How well do first-principles methods describe SrCu2As2 (I4/mmm)?

### Lattice constant a
| source | value | notes |
|---|---|---|
| lab | 4.272 Å | ThCr2Si2-type tetragonal, 300 K, powder XRD |
| PBEsol | 4.142 Å | calculated |
| r2SCAN | 4.188 Å | calculated |

### Band gap
| source | value | notes |
|---|---|---|
| lab | 0 eV | a metal, no gap |
| HSEsol | 0.00 eV | calculated |
| PBE | 0.00 eV | calculated |
| HSE06 with spin-orbit coupling | 0.00 eV | calculated |
| revPBE | 0.00 eV | calculated |
| HSE06 | 0.00 eV | calculated |
| r2SCAN | 0.00 eV | calculated |
| r2SCAN+rVV10 | 0.00 eV | calculated |
| RPBE | 0.00 eV | calculated |
| r2SCANh | 0.00 eV | calculated |
| LDA | 0.00 eV | calculated |
| LAK | 0.00 eV | calculated |
| PBEsol | 0.00 eV | calculated |

### Lattice constant c
| source | value | notes |
|---|---|---|
| lab | 10.2 Å | ThCr2Si2-type tetragonal, 300 K, powder XRD |
| r2SCAN | 10.84 Å | calculated |
| PBEsol | 10.78 Å | calculated |